First-principles data

Crystal  Symmetry  System  Theory  Cell volume per atom [Å^3/atom]  observed
anatase TiO2  I41/amd  -1% biaxial strain in the (001) plane  PET-OMat-S (machine-learned potential)  11.7  unstrained TiO2 (I41/amd): volume 11.36 Å³/atom (diffraction)
SnTe2  P63mc  -  r2SCAN+rVV10  31.8  -
In5GaP5Sb  Pmm2, orthorhombic  -  DFT (r2SCAN)  26.2  -
Cd4HgO5  C2/m  -  DFT (r2SCAN)  13.4  -
AgIrPt4Al8  P2/m  -  PET-OMat-S (machine-learned potential)  15.8  -
Ti6SiC2F6  P-31m, trigonal  -  rev-vdW-DF2  12.3  -
C4F6  R-3m, rhombohedral  +2% biaxial strain parallel to (0001)  PBEsol+D3(BJ)  12.4  -
Bi2AlS4I  C2/m, monoclinic  +1% biaxial strain parallel to (001)  PET-MAD-S 1.6 (machine-learned potential)  26.4  -
BaSrCaPbSe4  P-1, triclinic  ordered, space group P-1  PET-MAD-S 1.6+D3(BJ) (machine-learned potential)  30.1  -
NaLi2AcSb2  P-3m1, trigonal  -  mBEEF  25.3  -
silver indium selenide (AgInSe2)  R-3m, rhombohedral  -1% [11-20] uniaxial strain  DFT (PBEsol)  21.6  unstrained AgInSe2 (I-42d): volume 27.27 Å³/atom (diffraction)
Fe4CoCu3B4  Amm2  -  DFT (r2SCAN)  9.2  -
GaGeP  P3m1  -  DFT (r2SCAN)  21.1  -
Pt4Ni5  I4/mmm, tetragonal  -0.8% biaxial strain parallel to (001)  MEAM (force field)  12.7  -
Y4IrTe3  I4/mmm, tetragonal  -  DFT (PBEsol)  26.8  -
Ta5Rh  Cmmm  +3% uniaxial strain along [100]  r2SCAN+D3(BJ)-ATM  17.2  -